DFT results

According to r2SCAN, ZrNbCGe(11-20) (P-3m1) (4.9 Å thick film) has a surface energy γ of 2.19 J m-2.

At the HSE06 level, Cs2RbScF6(110) (Fm-3m) (6.6 Å thick film) shows a CBM depth below vacuum of 1.21 eV.

At the HSE06 level, TlCO2H(001) (Pnna) (8.7 Å thick film) shows a calculated minimum direct energy gap of 4.221 eV.

According to r2SCAN, a neutral Hg vacancy (next to 1 Se and 3 Te) in CdHg3Se2Te2 (R3m) (32-atom cell) has an average displacement of first-nearest-neighbor atoms away from the defect site of -0.296 Å and a maximum host-atom displacement of 0.298 Å.

At the WC level, Br substituting for F (6-fold site) in Rb2PdF5 (P4/mmm) (1 in 20) (remark: doubtful: it includes the strain energy of another functional's geometry) shows a substitution energy E_sub of 2.00 eV.

At the HSE06 level, Mg2AgAlSe4(100) (I-42m) (8.9 Å thick film) shows a CBM depth below vacuum of 4.41 eV.

At the HSE06 level, wurtzite InAs shows a calculated largest spacing between adjacent energy levels near the Fermi level of 0.521 eV and a calculated ε(lowest unoccupied) − ε(highest occupied) of 0.521 eV. Experiment gives InAs (wurtzite, P63mc) a band gap of 0.48 eV (nanostructure, 10 K, polarized photocurrent spectroscopy).

At the HSE06 level, Ba2TbSbO6(110) (Fm-3m) (8.9 Å thick film) shows a CBM depth below vacuum of 2.91 eV.